Calculated properties

revPBE+D3 predicts that stibiocolumbite (NbSbO<sub>4</sub>) has an ε(0) of 63.
r2SCAN meta-GGA predicts that Li<sub>2</sub>Pd<sub>3</sub>B (P4<sub>3</sub>32) has a lattice constant a of 6.773 Å. Experiment gives it a = 6.753 Å (filled β-Mn type).
BEEF-vdW predicts that half-Heusler HfPtSn has a lattice constant a of 6.402 Å. Measurements on it find a = 6.31 Å (diffraction).
rev-vdW-DF2 predicts that YNiSi3 (Cmmm) has an atomic volume of 16 Å3/atom. Measurements on YNiSi3 (Amm2) find a volume of 16.59 Å³/atom (diffraction).
PBE+D3 gives β-NaFeO<sub>2</sub> (remark: in its own antiferromagnetic order) a magnetization M of 0.0 μ_B/atom. Experiment gives NaFeO2 (R-3m) a saturation moment per atom of 1.25 μB (in a saturating field, pulsed-field magnetization to 25 T).
SCAN gives Cs<sub>2</sub>ZnGe<sub>3</sub>Te<sub>8</sub> (P2<sub>1</sub>2<sub>1</sub>2<sub>1</sub>) a heat of formation of -0.5 eV/atom.
rVV10 predicts that YGa<sub>2</sub> (P6/mmm) has a lattice constant a of 4.242 Å and a c of 4.117 Å. As measured, it has a = 4.2, c = 4.1 Å.
optB86b-vdW predicts that PbF2 (Fm-3m) has an atomic volume of 17 Å3/atom. As measured, PbF2 (Fm-3m) has a volume of 17.38 Å³/atom (diffraction).
revTPSS gives C15 ZrCr2 (Fd-3m) a lattice constant a of 7.075 Å. In the lab, it shows a = 7.207 Å (C15).
vdW-DF2 gives KInSe2 (C2/c) (remark: it relaxed far from the starting structure) an atomic volume of 35 Å3/atom. Measurements on it find a volume of 31.17 Å³/atom (diffraction).
r2SCAN+D3 gives åkermanite (Ca<sub>2</sub>MgSi<sub>2</sub>O<sub>7</sub>) an optical permittivity ε<sub>opt</sub> of 2.76.
G0W0@r2SCAN gives zinc blende BSb (r2SCAN-optimized structure) a calculated minimum direct energy gap of 3.36 eV.
DFT-LDA gives antifluorite Na<sub>2</sub>O a heat of formation of -1.4 eV/atom. In the lab, it shows a formation enthalpy of -414.22 kJ/mol (298.15 K).
rVV10 gives Tl2Ba2CaCu2O8 (I4/mmm) a heat of formation of -1.7 eV/atom.
AM05 predicts that zircon-type HoPO<sub>4</sub> has a compression modulus of 147 GPa. Experiment gives it a bulk modulus of 152 GPa (zircon, single crystal, 300 K, high-pressure single-crystal XRD).
r2SCAN0 predicts that BiSbTeSe<sub>2</sub> (R3m) has an atomic volume of 31 Å3/atom.
HSEsol gives wurtzite CdSe (P6<sub>3</sub>mc) an atomic volume of 28 Å3/atom. In experiments on CdSe (P63mc), the volume is 28.05 Å³/atom (diffraction).
BEEF-vdW gives rhombohedral Sb2Te3 (R-3m) a longitudinal sound speed of 2.06 km/s, a transverse elastic wave velocity of 1.31 km/s and a Debye temperature T<sub>D</sub> of 112 K. In the lab, it shows a longitudinal speed of sound of 2.95 km/s (polycrystal, 300 K, resonant ultrasound), a transverse speed of sound of 1.75 km/s (polycrystal, 300 K, resonant ultrasound) and a Debye temperature of 160 K.
B3LYP gives α-MoSi<sub>2</sub> a shear modulus of a randomly oriented polycrystal of 178 GPa, a Young's modulus of a randomly oriented polycrystal of 411 GPa, an orientation-averaged Poisson's ratio of 0.155, an elastic stiffness coefficient c<sub>11</sub> of 394 GPa, an elastic stiffness coefficient c<sub>12</sub> of 98.5 GPa and an elastic stiffness coefficient c<sub>13</sub> of 80.8 GPa. In the lab, it shows a shear modulus of 166.5 GPa (tetragonal, sample density 6.041 g/cm3, about 97% dense), a Young's modulus of 421.69 GPa (293 K), a Poisson's ratio of 0.15 (single crystal, ultrasonic pulse echo at room temperature), a C11 of 410 GPa (C11b, single crystal, 0 K values), a C12 of 115 GPa (C11b, single crystal, 0 K values) and a C13 of 83.8 GPa.
r2SCANh gives NaB<sub>3</sub>O<sub>5</sub> (P2<sub>1</sub>/c) a calculated band gap of 6.9 eV.
revPBE+D3 predicts that Pb<sub>2</sub>O<sub>3</sub> (P2<sub>1</sub>/c) has a calculated minimum direct energy gap of 1.18 eV.
DFT (PBE) predicts that coulsonite (FeV<sub>2</sub>O<sub>4</sub>) has a shear modulus of a randomly oriented polycrystal of 42.8 GPa, a Young's modulus of a randomly oriented polycrystal of 119 GPa, an orientation-averaged Poisson's ratio of 0.391, an elastic stiffness coefficient c<sub>11</sub> of 227 GPa, an elastic stiffness coefficient c<sub>12</sub> of 161 GPa and an elastic stiffness coefficient c<sub>13</sub> of 161 GPa.
r2SCAN+D3 gives tetragonal TlS (I4/mcm) a lattice constant a of 7.784 Å and a c of 6.861 Å. Measurements on it find a = 7.77, c = 6.79 Å (TlSe type, polycrystal, X-ray diffraction).
optB86b-vdW predicts that CoPS3 (C2/m) has a Co spin moment of 0.00 μB. As measured, it has an ordered moment of 3.4 μB (monoclinic layered van der Waals, for Co, neutron diffraction).
r2SCAN+rVV10 gives PtAs<sub>2</sub> (Pa-3) an atomic volume of 18 Å3/atom. In the lab, it shows a volume of 17.71 Å³/atom (diffraction).
DFT (PBEsol) gives AlB2-type TiB2 (P6/mmm) a shear modulus of a randomly oriented polycrystal of 269 GPa, a Young's modulus of a randomly oriented polycrystal of 604 GPa, an orientation-averaged Poisson's ratio of 0.122, an elastic stiffness coefficient c<sub>11</sub> of 676 GPa, an elastic stiffness coefficient c<sub>12</sub> of 72.4 GPa and an elastic stiffness coefficient c<sub>13</sub> of 113 GPa. Experimentally, it has a shear modulus of 264.3 GPa, a Young's modulus of 510 GPa (fiber), a Poisson's ratio of 0.11 (ceramic, hot pressed), a C11 of 690 GPa (single crystal), a C12 of 48 GPa (single crystal, dynamic resonance) and a C13 of 99 GPa (hexagonal).
HSE06+D3 gives BaSn<sub>2</sub>S<sub>5</sub> (Pccn) a calculated band gap of 2.6 eV. In the lab, BaSn2S5 (orthorhombic) shows a band gap of 2.35 eV (single crystal, approximate value).
optB86b-vdW gives Tl<sub>2</sub>Hg<sub>3</sub>S<sub>4</sub> (C2/c) a calculated minimum direct energy gap of 1.64 eV.
optB86b-vdW predicts that antifluorite Rb2S (Fm-3m) has a heat of formation of -1.1 eV/atom. Experiment gives it a formation enthalpy of -83.2 kcal/mol (298 K).
revTPSS predicts that CaF<sub>2</sub> (Fm-3m) has a lattice constant a of 5.467 Å. When CaF2 (Fm-3m) is measured, a = 5.463 Å.
DFT (PBE) predicts that Ga2Sn2S5 (Pna21) has an atomic volume of 25 Å3/atom. When it is measured, the volume is 23.33 Å³/atom (diffraction).
r2SCAN+D3 predicts that fluorapatite (Ca<sub>5</sub>(PO<sub>4</sub>)<sub>3</sub>F) has a compression modulus of 99 GPa. Measurements on Ca5(PO4)3F (P63/m) find a bulk modulus of 98 GPa (fluorapatite).